- TaVC2 in R-3m, Mo substituting for Ta, 1 in 7: optB86b-vdW electronic density of states near the Fermi level (within about 0.4 eV) 0.422 states/eV per atom
- rock-salt zirconium(III) nitride in Fm-3m: MS2 volume 12.0 Å3/atom; vs lab value: volume = 11.99 Å³/atom (diffraction)
- In3PAsSb in P3m1, (11-20) surface, 6.5 Å film: PBEsol electron affinity 4.56 eV
- tetragonal zirconium oxide (1 0 0), thickness t = 5.4 Å: MACE-MPA-0+D3(BJ) (machine-learned potential) surface energy γ 1.85 J m-2; vs lab value: ZrO2 (tetragonal, P42/nmc): mean surface energy = 0.9 J/m² (powder, nanostructure, surface enthalpy, nanocrystalline, area from XRD crystallite size, oxide melt solution calorimetry)
- Ge2PBr, neutral V(Ge) (5-fold site) in a sheet, in-plane strain εxx = εyy = +2%, 32 atoms per cell: PW91 (remark: doubtful) electron affinity 5.33 eV
- Cd2AsCl (11-20) in P3m1, thickness t = 8.9 Å: PBEsol IP 5.19 eV
- ordered PtAl0.25Ga1.75 in P-43m: r2SCAN unit-cell edge length a 5.929 Å
- TiNbGe2Si2 in C2, (100) surface, 8.5 Å film: revPBE electronic density of states near the Fermi level (within about 0.2 eV) 0.576 states/eV per atom
- scandium indium gallium nitride (Sc3InGa2N6) in Cm, Pb(In), 1 out of 4: LDA computed widest band gap in the vicinity of the Fermi level 0.861 eV, computed occupied-unoccupied gap 0.000 eV
- wurtzite AlN in P63mc: PBEsol ΔEf -1.45 eV atom⁻¹; vs lab value: formation enthalpy = -1.648 eV/atom (298.15 K)
- Cr2SbBr2I in Pmm2, two-dimensional crystal, 2-layer: rev-vdW-DF2 (remark: doubtful) cleavage energy Ecl 0.33 J m-2
- MnP-type cobalt monophosphide (0 0 1), thickness t = 8.2 Å: PBEsol ⟨dNN⟩ 2.177 Å, extent of the slab's atomic coordinates along the surface normal 7.287 Å, minimum atomic pair distance r_min 2.149 Å
- GeSi2N4 in Imma: HSE06@PBE computed widest band gap in the vicinity of the Fermi level 3.144 eV, computed occupied-unoccupied gap 3.144 eV
- Fe3MnPtNi in P4mm, (110) surface, 7.2 Å film: PBEsol (remark: doubtful) surface energy γ 2.78 J m-2
- PdNi intermetallic in P-3m1, (10-10) face, thickness t = 9.2 Å: LDA vacuum work function 5.30 eV
- HfPd2 in I4/mmm, Y substituting for Hf, under +2.4% of biaxial strain in the (001) plane, 11.1% Y: PBE unit-cell edge length a 3.510 Å, lattice constant c 8.642 Å, average distance from the dopant site to its 10 nearest neighbors 2.919 Å, relative change in volume per atom 0.776 %
- W4MoN5 in P-6m2, neutral Mo vacancy, 40-atom cell: r2SCAN electronic density of states near the Fermi level (within about 0.4 eV) 0.437 states/eV per atom
- corundum-type In2O3 in R-3c, (10-11) surface, 9.1 Å film: PBEsol computed energy band gap 0.96 eV; vs lab value: bulk In2O3 (corundum (α), R-3c): optical gap = 3.7 eV
- cubic boron nitride (1 1 0), thickness t = 11.5 Å: PBE surface energy γ 2.80 J m-2
- lead monoselenide, two-dimensional crystal: PBEsol computed energy band gap 1.13 eV
- ScTaRuFe intermetallic in P4mm, (1 1 0) face, thickness t = 6.6 Å: PBEsol vacuum work function 4.37 eV
- iron nickel boride (FeNiB2) in Pmn2_1, (0 1 0) face, thickness t = 5.1 Å: PBEsol (remark: doubtful) ⟨dNN⟩ 1.916 Å, extent of the slab's atomic coordinates along the surface normal 3.952 Å, minimum atomic pair distance r_min 1.811 Å
- GST-124 in R-3m: PBE (remark: doubtful) electronic density of states near the Fermi level (within about 0.2 eV) 0.351 states/eV per atom
- scandium indium aluminum nitride (Sc3InAl2N6) in P3m1, neutral V(Sc) (site 3 of 3), supercell size: 48 atoms: PBE (remark: doubtful: the moment doesn't fit the electron count, so bands are partly filled on this k-mesh) computed widest band gap in the vicinity of the Fermi level 0.636 eV, computed occupied-unoccupied gap 0.000 eV